| Crystal | Space group | System | Method | Remark | Result | measured |
|---|---|---|---|---|---|---|
| Ti$_{8}$O$_{13}$ | R-3 | - | HSE06 | - | calculated band gap 1.49 eV | - |
| 1T-TiLiS$_{2}$(10-12) slab | P-3m1 | - | r2SCAN+rVV10 | - | surface energy 0.70 J/m² | - |
| CuVTi(100) slab | P4/nmm | - | r2SCAN | - | work function 3.70 eV | - |
| Ba5Bi2O2 | P4/mmm | - | the Bethe-Salpeter equation for an X-ray absorption spectrum (on r2SCAN's bands) | - | cross-section at the first peak of the O K edge by the Bethe-Salpeter equation 1.91 Mb | - |
| ScSe$_{2}$ | C2/m | - | r2SCAN | - | density 4.59 g/cm³; energy above competing phases 58 meV/atom; cohesive energy 4.61 eV/atom | - |
| chalcopyrite GaCuTe$_{2}$ | I-42d | - | AMSET without the carriers' screening of phonons (r2SCAN's bands fitted to HSE06's, with spin-orbit coupling) | - | mobility of holes at 600 K by AMSET 113 cm²/(V s); peak power factor with holes at 600 K by AMSET 29.3 μW/(cm K²); Seebeck coefficient with 10¹⁹ holes per cm³ at 600 K by AMSET 346 μV/K; peak figure of merit with holes at 600 K for an assumed lattice 0.97; mobility of holes at 600 K by AMSET along the second-best axis 111 cm²/(V s); rate at which polar phonons scatter holes in the pure crystal at 600 K 31.4 per ps | - |
| CrB-type YSi | Cmcm | - | r2SCAN | - | shear modulus 70 GPa; Young's modulus 168 GPa | - |
| high-temperature clinoenstatite (MgSiO$_{3}$) | - | - | r2SCAN | - | lattice thermal conductivity in its best direction at 300 K by the Boltzmann equation in r2SCAN 12.10 W/(m K) | - |
| Ge$_{5}$Te$_{6}$ | R-3 | - | r2SCAN | - | bulk modulus 23 GPa | - |
| Tl$_{2}$Y$_{6}$N | Fm-3m | - | r2SCAN | - | bulk modulus 64 GPa | - |
| NbZr$_{4}$N$_{4}$ | I4/m | - | isotropic Eliashberg theory in r2SCAN | - | superconducting temperature by isotropic Eliashberg theory 1.9 K | - |
| ZnBa$_{2}$As$_{2}$ | Ibam | - | r2SCAN with independent particles and HSE06's gap, at long wavelengths | - | long-wave birefringence by independent particles 0.214; long-wave refractive index by independent particles 3.02 | - |
| PbAgF$_{6}$ | P-1 | - | Boltzmann equation in the hybrid HSE06 | - | share of the lattice thermal conductivity that is tunnelling between modes at 300 K by the Boltzmann equation in HSE06 20.19 %; mean width of the phonons, as a share of their frequency, in HSE06 at 300 K 7.5 % | - |
| SrMg2Sb2 | P-3m1 | temperature: 300, grain: 2 | r2SCAN+rVV10 | - | lattice thermal conductivity along c at 300 K by the Boltzmann equation in r2SCAN 7.78 W/(m K) | - |
| Ca$_{2}$GeO$_{4}$ | Pnma | - | HSE06 | - | calculated least direct gap 5.57 eV; density 3.54 g/cm³; energy above competing phases -44 meV/atom | density 3.53 g/cm³ (γ, olivine type) |
| KNdCdTe3 | Cmcm | - | HSE06 | 4f levels left out | calculated least direct gap 2.20 eV | - |
| KLaSiC$_{4}$N$_{8}$ | P2$_{1}$2$_{1}$2 | - | r2SCAN+rVV10 | - | formation energy -0.63 eV per atom | - |
| La$_{2}$GeAs | Cmcm | - | phonons alone in r2SCAN, at 300 K | - | mean free path of electrons at 300 K in r2SCAN, with any correction for spin-orbit coupling 4.9 nm; phonon-limited resistivity at 300 K in r2SCAN, with any correction for spin-orbit coupling 88.75 μΩ cm | - |
| InNaS$_{2}$ | R-3m | - | r2SCAN+rVV10 | - | lattice thermal conductivity in its best direction at 300 K by the Boltzmann equation in r2SCAN 3.80 W/(m K) | - |
| Heusler AlCu$_{2}$Sc | - | - | r2SCAN | - | calculated band gap 0.00 eV | - |
| Co2Si-type Ni$_{2}$Ge | - | - | r2SCAN | - | root-mean-square Fermi velocity 3.79 10⁵ m/s | - |
| InBiO$_{3}$ | Pna2$_{1}$ | - | AMSET without the carriers' screening of phonons (r2SCAN's bands fitted to HSE06's, with spin-orbit coupling) | - | mobility of holes at 600 K by AMSET 1 cm²/(V s); peak power factor with holes at 600 K by AMSET 2.8 μW/(cm K²); Seebeck coefficient with 10¹⁹ holes per cm³ at 600 K by AMSET 596 μV/K; peak figure of merit with holes at 600 K for an assumed lattice 0.16; mobility of holes at 600 K by AMSET along the second-best axis 0.0 cm²/(V s); rate at which polar phonons scatter holes in the pure crystal at 600 K 756.4 per ps | - |
| Na2UTeO7 | Ama2 | - | strained cells' stresses (r2SCAN) | - | longitudinal modulus, as AMSET was given it 150 GPa | - |
| Co$_{6}$Fe$_{5}$TiDy(011) slab | Imm2 | - | r2SCAN | - | surface energy 2.17 J/m² | - |
| Ba3Pb2(BO3)3Cl | C2221 | - | r2SCAN+rVV10 | - | volume 16.4 Å³ per atom | volume 16.68 Å³/atom (296 K, diffraction) |
| Sc$_{3}$Ge | Pm-3m | - | r2SCAN | - | formation energy -0.46 eV per atom | - |
| Nb$_{3}$Ta$_{6}$Te$_{2}$S$_{3}$ | P2$_{1}$/m | - | r2SCAN+rVV10 | - | width of the hyperbolic range of photon energy 0.00 eV; chroma C* 3; lightness L* 77; redness a* 1; yellowness b* 2.7; least plasma energy over polarisations 1.54 eV | - |
| TaMn3 | Fm-3m | (221) surface | r2SCAN | - | surface energy 2.14 J/m² | - |
| Cu$_{4}$Bi$_{5}$S$_{10}$ | C2/m | - | PBEsol | - | formation energy -0.33 eV per atom | - |
| SrS | Pm-3m | - | PBE0 | - | volume 24.2 Å³ per atom | SrS (Fm-3m): volume 27.26 Å³/atom (diffraction) |
| Cd3CrO6 | P-1 | - | r2SCAN+rVV10 | - | formation energy -1.50 eV per atom | - |
| PdLi$_{2}$H$_{2}$ | I4/mmm | - | r2SCAN | - | formation energy -0.46 eV per atom | - |